Measurements on Co0.25Pt0.75 (Pm-3m) find a saturation moment per atom of 0.61 μB. We ran r2SCAN meta-GGA on L12-ordered Pt3Co (parallel spins) and found that its net moment is 0.75 μB per atom.
We ran DFT (PBEsol) on orthorhombic MnTiWReTa4 (space group Pmm2, No. 25) and found that its calculated band gap is 0.00 eV.
We ran MS1 on hexagonal Ru3V (space group P6_3/mmc, No. 194) and found that its density of states within about 0.2 eV of the Fermi level is 1.348 states/eV per atom.
When monoclinic CoFeY2Ge4 (space group C2, No. 5) ((001) biaxial strain, ε = +2.25%) is calculated with HISS, the density of states within about 0.4 eV of the Fermi level is 0.396 states/eV per atom.